{"formula": "monoclinic V-W-Mo compound V2W2Mo3", "sg": "C2/m, #12", "xc": "PET-MAD-S 1.6 (machine-learned potential)", "volume [Å³ per atom]": 15.1}
{"formula": "trigonal NbVS2Se2", "sg": "P-3m1, #164", "xc": "LDA", "remark": "doubtful", "volume [Å³ per atom]": 17.9}
{"formula": "Li2HgSnS2Se2", "sg": "Fmm2", "xc": "PBEsol", "volume [Å³ per atom]": 23.9}
{"formula": "tetragonal La2TiZnAs2O2", "sg": "P-4m2, #115", "case": "-1.5% uniaxial strain along [100]", "xc": "HSE06", "volume [Å³ per atom]": 19.0}
{"formula": "tetragonal sodium indium fluoride (Na5InF8)", "sg": "I-4, #82", "xc": "PET-MAD-S 1.6 (machine-learned potential)", "volume [Å³ per atom]": 11.5}
{"formula": "hexagonal Zr3PtNiAgAl3", "sg": "P-62c, #190", "xc": "r2SCAN", "volume [Å³ per atom]": 17.4}
{"formula": "rhombohedral W-Al compound WAl5", "sg": "R32, #155", "case": "-2% biaxial strain in the (10-10) plane", "xc": "PBEsol", "volume [Å³ per atom]": 14.8}
{"formula": "monoclinic C4H10N12O8", "sg": "C2/c, #15", "case": "at 3 GPa", "xc": "rVV10", "volume [Å³ per atom]": 8.8, "lab value": "C4H10N12O8 (C2/c) at ambient pressure: volume 10.27 Å³/atom (296 K, diffraction)"}
{"formula": "cubic NaTlGeF6", "sg": "F-43m, #216", "xc": "LDA", "volume [Å³ per atom]": 14.7}
{"formula": "Cd4GeSiO8", "sg": "P2/m", "case": "+1.6% biaxial strain in the (010) plane", "xc": "PBEsol", "volume [Å³ per atom]": 11.4}
{"formula": "tetragonal Ti-Al compound TiAl4", "sg": "I4/m, #87", "xc": "r2SCAN", "volume [Å³ per atom]": 15.9}
{"formula": "monoclinic WO3", "sg": "P21/c, #14", "xc": "r2SCAN", "volume [Å³ per atom]": 13.6, "lab value": "volume 13.24 Å³/atom (diffraction)"}